Formula, Space group, Case, experimental value, Theory, Result
BiFeO, P2/c, "Va_O^0 center, μ_O at the O-rich limit", -, r²SCAN+rVV10, ΔEf 3.75 eV
Mo15N16, Cm, -, -, DFT (r2SCAN), r²SCAN ΔE_ads(H) -0.93 eV; DFT-r2SCAN OH adsorption energy -1.84 eV; ΔE(H*) − ΔE(OH*) computed with r2SCAN 0.91 eV
yttria (Y2O3), R-3, -, Y2O3 (Ia-3): volume = 14.87 Å³/atom (diffraction), DFT (r2SCAN), mean atomic volume 15.0 Å3/atom
Bi2MgO4, C2/m, (001) surface, -, band alignment in G0W0 (on r²SCAN's bands), G₀W₀ ionisation potential (IP) 6.45 eV; one-shot GW electron affinity at the most stable facet 2.93 eV
SrGa4O7, C2/c, -, -, evGW0 from r²SCAN, Eg^dir (evGW₀) 5.54 eV
(103) SrPd2Si2 surface, I4/mmm, -, -, DFT (r2SCAN), WF 3.48 eV
Li3ScO3, R-3, -, -, DFT (r2SCAN), formation enthalpy -2.66 eV atom⁻¹
MgFeGaO4, Imma, -, -, DFT (r2SCAN), mean atomic volume 10.6 Å3/atom
(001) AgIn3Sb2Te2 surface, Cmm2, -, -, r²SCAN+rVV10, surface energy per unit area 0.50 J/m2
NdRh2Ge2, I4/mmm, -, -, DFT (r2SCAN), degree of elongation of the equilibrium particle shape 1; equilibrium crystal shape (ECS) flatness 1.36; percentage of total facet area from the dominant form in the equilibrium morphology 41.6 %; average surface energy of the equilibrium crystal shape 1.41 J/m2; energy of formation of a 5 nm nanocrystal -0.765 eV atom⁻¹; degree of sphericity of the equilibrium crystal habit 0.94
Nb2Co3Ga, P63/mmc, "(0001) surface, slab: large", -, RPBE, adsorption energy of COOH calculated with the RPBE functional -1.08 eV; adsorption energy of HCOO calculated with the RPBE functional -1.62 eV; ΔE_COOH* − ΔE_HCOO* calculated with RPBE 0.531 eV
Zr3Te2S4, P-3m1, -, -, DFT (r2SCAN), magnetization M 0.00 Bohr magnetons per atom
Rh5GeSi2, P2/m, -, -, DFT (r2SCAN), magnetization M 0.00 Bohr magnetons per atom
BiTeSe, C2/m, -, -, hybrid DFT (HSE06), "calculated smallest direct band-gap energy Eg,dir 0.77 eV"
MgCrO4, I41/a, "(114) surface, no spin", -, DFT (r2SCAN), surface energy per unit area 0.38 J/m2
(001) Sc2FeAl4Si2 surface, I4/mmm, -, -, DFT (r2SCAN), surface energy per unit area 1.02 J/m2